First-principles data

| formula | symmetry | case | theory | result | lab value |
|---|---|---|---|---|---|
| Li2Zn2Se3 | R-3m | temperature: 300, bands: hse06, carriers: holes, doping: 19 | phonons at Γ and the response to a field (r2SCAN+rVV10) | static relative permittivity supplied to AMSET 9.7; effective polar optical phonon energy 25 meV | - |
| Ni3PbBiS2 | R-3m | - | GGA-PBEsol | resistivity ρ at 300 K 17.2 μΩ cm | - |
| perovskite thallium manganese fluoride | - | - | r²SCAN | largest local moment 4.22 μ_B; net magnetization 0.00 T; min(E_non-FM) − E_FM -41 meV per magnetic atom | ordered moment = 4.9 μB (for Mn, neutron powder diffraction) |
| lithium chloride (LiCl) | P63/mmc | - | r²SCAN | formation energy from the elements -2.06 eV atom⁻¹ | LiCl (Fm-3m): formation enthalpy = -408.5 kJ/mol, or -2.117 eV/atom (compiled standard enthalpy) |
| BaCdBiP | I4/mmm | - | r2SCAN+rVV10 | formation energy from the elements -0.73 eV atom⁻¹ | - |
| thallium(I) tungstate (Tl2WO4) | P-3m1 | - | r2SCAN+rVV10 | largest principal effective mass of holes 3.31 m_0; splitting between the top two valence bands at the VBM 0.98 eV; minimum energy separation to the next conduction band for states near the CBM 0.28 eV; smallest separation ΔE_min to the next band for near-edge hole states 0.46 eV | - |
| Mg3NF3 | Pm-3m | - | r²SCAN | volume per atom 10.6 Å3/atom | volume = 10.71 Å³/atom (diffraction) |
| MgGa2Te4 | I-4 | - | G0W0 with spin-orbit coupling | calculated band gap 2.32 eV | - |